DFT results

compound, space group, system, method, remark, result, measured
C1 Re2, P63/mmc, -, DFT-LDA, -, atomic volume 11.2 Å³ per atom, -
rock-salt magnesium sulfide, -, -, revPBE+D3, -, electronic part of the relative permittivity (ε_el) 5.34, electronic permittivity 5.1 (rock salt)
zinc oxide, -, -, r2SCAN meta-GGA, -, atomic volume 11.8 Å³ per atom, "volume 11.90 Å³/atom (298 K, diffraction)"
In3 La1, Pm-3m, -, PBE+D3, -, v_L 3.60 km/s; S-wave velocity V_S 2.04 km/s; Debye temperature 226 K, "Debye temperature 168.5 K (calorimetric, from lattice specific heat above 20 K)"
orthorhombic neodymium orthoferrite, -, -, r2SCANh, -, cell parameter a 5.603 Å; length of lattice vector b 7.752 Å; cell parameter along the c axis 5.440 Å, "a = 5.578, b = 7.764, c = 5.455 Å (295 K, powder XRD, on the paper's own axes)"
A15 Cr3Ga, -, -, OFR2, -, E_form -0.01 eV/atom, "formation enthalpy -47.1 kJ/mol (give or take 0.019, by high-temperature direct synthesis calorimetry)"
cubic perovskite thallium manganese chloride, -, -, SCAN, -, C33 71.4 GPa; C44 18.4 GPa; C66 18.4 GPa, -
vulcanite copper monotelluride, Pmmn, -, vdW-DF-cx, -, cell parameter a 3.176 Å; length of lattice vector b 3.974 Å; cell parameter along the c axis 6.954 Å, "a = 3.15 Å (powder X-ray diffraction, on the paper's own axes)"
zirconium silicon sulfide, P4/nmm, -, revPBE+D3, -, G_iso 104 GPa; isotropic Young's modulus 253 GPa; Poisson coefficient ν in the isotropic approximation 0.209; C11 282 GPa; C12 85.4 GPa; C13 81.0 GPa, -
cerium tritelluride, Cmcm, -, revPBE, it relaxed far from the starting structure, E_form -1.00 eV/atom, -
cubic SrTiO3, Pm-3m, -, HSE06+D3, -, G_iso 134 GPa; isotropic Young's modulus 329 GPa; Poisson coefficient ν in the isotropic approximation 0.232; C11 388 GPa; C12 114 GPa; C13 114 GPa, "shear modulus 116.8 GPa, Young's modulus 285 GPa, Poisson's ratio 0.226 (perovskite, cubic, 298 K, Hill average of single-crystal constants, ultrasonic pulse), C11 322 GPa (cubic perovskite, resonant ultrasound spectroscopy), C12 100.64 GPa (cubic, single crystal, 298 K)"
B2 LaAg, -, -, r2SCAN meta-GGA, -, atomic volume 27.8 Å³ per atom, volume 26.58 Å³/atom (diffraction)
TiAl3-type VPt3, -, -, OFR2, -, cell parameter a 3.842 Å; cell parameter along the c axis 7.862 Å, a = 3.86 Å (TiAl3 type (DO22))
LiTi2O4 spinel, -, -, vdW-DF2, -, atomic volume 11.2 Å³ per atom, volume 10.55 Å³/atom (diffraction)
marcasite-type osmium diphosphide, Pnnm, -, r2SCANh, -, calculated VBM–CBM gap 1.41 eV, "optical gap 1.2 eV (ceramic, 298 K, approximate, sintered sample, diffuse reflectance)"
thallium vanadium sulfide, I-43m, -, r2SCAN meta-GGA, -, E_form -0.74 eV/atom, -
L12 NbRh3, -, -, r2SCAN-L, -, E_form -0.52 eV/atom, -
In3 Yb1, Pm-3m, -, r2SCAN0, -, Debye temperature 219 K, -
samarium aluminate, Pnma, -, revPBE+D3, 4f levels left out, calculated minimum direct energy gap 4.81 eV, -
O11 Pr2 Te4, C2/c, -, "r2SCAN, corrected for spin-orbit coupling", -, E_form -1.93 eV/atom, -
B1 calcium telluride, -, on the r2SCAN+rVV10 structure, DD-r2SCANH with spin-orbit coupling, -, calculated minimum direct energy gap 3.77 eV, -
trimanganese tetraoxide, I41/amd, -, PBE0, without LO-TO splitting, highest phonon wavenumber at q = 0 (without LO–TO splitting) 677 cm⁻¹, "highest zone-centre phonon 660 cm⁻¹ (tetragonal spinel, single crystal, 300 K, Raman scattering)"
boron carbide, Cm, -, vdW-DF-cx, -, calculated VBM–CBM gap 2.84 eV, "B4C (icosahedral, R-3m): band gap 2.0 eV"
Cr1 O6 Sc3, R-3, -, r2SCAN meta-GGA, the highest polar mode's, Γ-point TO mode frequency 633 cm⁻¹, -
hafnium tin carbide MAX phase, -, -, OFR2, -, atomic volume 17.1 Å³ per atom, -
α-Sr3(PO4)2, R-3m, -, RPBE, -, G_iso 24.7 GPa; isotropic Young's modulus 65.7 GPa; Poisson coefficient ν in the isotropic approximation 0.330; C11 109 GPa; C12 55.4 GPa; C13 31.7 GPa, -
thallium bismuth sulfide, R-3m, on the r2SCAN+rVV10 structure, CAM-B3LYP, -, calculated minimum direct energy gap 3.10 eV, band gap 0.4 eV
cubic Laves phase ZrV2, -, -, r2SCAN meta-GGA, -, E_form 0.06 eV/atom, -
Sn4As3, R-3m, -, DFT (PBEsol), without LO-TO splitting, highest phonon wavenumber at q = 0 (without LO–TO splitting) 165 cm⁻¹, "Sn4As3 (R3m): highest zone-centre phonon 178 cm⁻¹ (single crystal, polarized Raman)"
orthorhombic perovskite samarium scandate, -, -, HSE06 hybrid DFT, 4f levels left out, calculated minimum direct energy gap 6.26 eV, "SmScO3 (Pnma): band gap 5.55 eV (film, ellipsometry)"
spinel ZnSc2S4, -, -, rVV10, -, E_form -1.68 eV/atom, -
tetragonal potassium azide, I4/mcm, -, HSE06 hybrid DFT, -, static relative permittivity 6.0, static permittivity 6.9